Calculated properties

Hf₂RhCu₃Al₂ (P3m1, trigonal) was studied in optPBE-vdW, where its mean density of states in a window of roughly ±0.2 eV centred on EF equals 0.515 states/eV per atom. anti-ThCr2Si2-type Gd₂BiO₂ (sheared by +1.5% between the [100] and [001] axes) was studied in DFT (PBEsol), where its mean density of states in a window of roughly ±0.2 eV centred on EF equals 0.140 states/eV per atom, its DOS spin polarization near EF equals -10.70 %, its maximum local spin moment equals 6.830 μ_B, its strain energy per atom equals 0.367 meV atom⁻¹ and its shearing stress (τ) equals 0.388 GPa. L10 iron platinum (P4/mmm, tetragonal) was studied in PBEsol+SOC, where its mean density of states in a window of roughly ±0.2 eV centred on EF equals 0.663 states/eV per atom, its maximum local spin moment equals 2.811 μ_B and its maximum on-site orbital magnetic moment (absolute value) equals 0.062 μ_B. Experiment gives FePt (P4/mmm) an ordered moment of 2.8 μB (for Fe, by neutron diffraction, on a bulk sample). Within DFT (LDA), tin ditelluride (P6₃mc, hexagonal) (remark: doubtful) is found to have a mean density of states in a window of roughly ±0.2 eV centred on EF of 0.476 states/eV per atom.